Computed values

Compound	Symmetry	Case	Functional	Remark	Result	experiment
ZnLu2O4	No. 227	-	PET-OMat-S+D3(BJ) (machine-learned potential)	-	lattice thermal conductivity (κ_xx + κ_yy + κ_zz)/3 at 300 K 8.590 W/(m K); mean κ_lat of the monoisotopic crystal at T = 300 K 8.634 W/(m K)	-
Hf2Pd	No. 139	-	GGA-PBEsol	-	c44 79.91 GPa; VRH Poisson's ratio 0.319; v_L (polycrystal) 4.118 km/s; transverse wave speed c_T in a polycrystalline solid 2.123 km/s; Debye temperature from elastic constants 266.6 K	-
In2GaAlO6	No. 187	under 10 GPa pressure	PBE0-1/3	-	calculated E_g 5.42 eV	-
TiNiSi	No. 186	-	GGA-PBEsol	-	softest optical mode frequency at q = 0 (negative if unstable) 168.2 cm⁻¹	-
ordered Zr0.25Ti0.75Cu	No. 99	-	r²SCAN	-	phonon contribution to the basal-plane electrical resistivity at 300 K 22.00 μΩ·cm; phonon-limited electrical resistivity ρ_c at 300 K 29.30 μΩ·cm; electron mean free path (EMFP) at 300 K 5.377 nm	-
SrCu2O2	I41/amd	+1.6% uniaxial strain along [110]	HSE06+BSE	-	refractive index n at 589 nm with electron-hole interaction 2.535	-
SrCdO2	Pnma	-	GGA-PBEsol	without LO-TO splitting	highest phonon wavenumber at q = 0 (without LO–TO splitting) 527 cm⁻¹	-
I3F	No. 36	-	rVV10	-	effective mass of electrons 0.31 m0	-
rhombohedral indium monoselenide	-	(0001) biaxial strain, ε_∥ = +2.4%, ε_⊥ = 0	rev-vdW-DF2	-	E(ε) − E(0) 7.621 meV/atom; mean in-plane stress σ_∥ (positive = tensile) 1.733 GPa	-
NbNi2Al	No. 123	-	r²SCAN	-	room-temperature resistivity 11.5 μΩ·cm	-
La2NbVO8	I-4m2	-	r²SCAN	-	calculated E_g 3.84 eV	-
Sn4PbS2Se3	No. 44	under 2 GPa pressure	OFR2	-	calculated E_g 0.00 eV	-
Ca2Cd2AsS2Cl	No. 44	-	GGA-PBEsol	without LO-TO splitting	highest phonon wavenumber at q = 0 (without LO–TO splitting) 366 cm⁻¹	-
ZrAuZn	No. 107	-	HSE	doubtful: it includes the strain energy of another functional's geometry	formation enthalpy -0.36 eV atom⁻¹	-
NiCu3	No. 123	-	HSE	doubtful: it includes the strain energy of another functional's geometry	total energy with respect to the I4/mmm structure 6.01 meV/atom	-
ordered In0.75Ga0.25P	No. 160	-	rev-vdW-DF2	-	calculated E_g 0.41 eV	In0.75Ga0.25P (P63mc): band gap 1.6 eV (nanostructure, 10 K, photoluminescence assigned to band-to-band emission)
BaAg2S2	I4/mmm	-	WC	-	formation enthalpy -0.90 eV atom⁻¹	-
Zr2Pd2Ag2InAl	No. 115	-	GGA-PBEsol	-	room-temperature resistivity 41.6 μΩ·cm	-
Ca2Pd2CoNiP4	No. 21	-	r²SCAN	-	cell volume per atom 15.4 Å3/atom	-
C4O6	No. 14	-	r²SCAN+D3(BJ)	-	softest optical mode frequency at q = 0 (negative if unstable) -165.5 cm⁻¹	-
Zn2PtAg	No. 123	-	GGA-PBEsol	-	softest optical mode frequency at q = 0 (negative if unstable) -32.28 cm⁻¹	-
Rb2SCl6	No. 225	-	r²SCAN	without LO-TO splitting	highest phonon wavenumber at q = 0 (without LO–TO splitting) 342 cm⁻¹	-
In2S3	R-3c	-	AM05	-	calculated smallest direct gap 0.615 eV	In2S3 (β, I41/amd): smallest direct gap 2.03 eV (300 K, optical)
La2CuSiAl6	P4mm	-	LAK	-	cell volume per atom 20.2 Å3/atom	-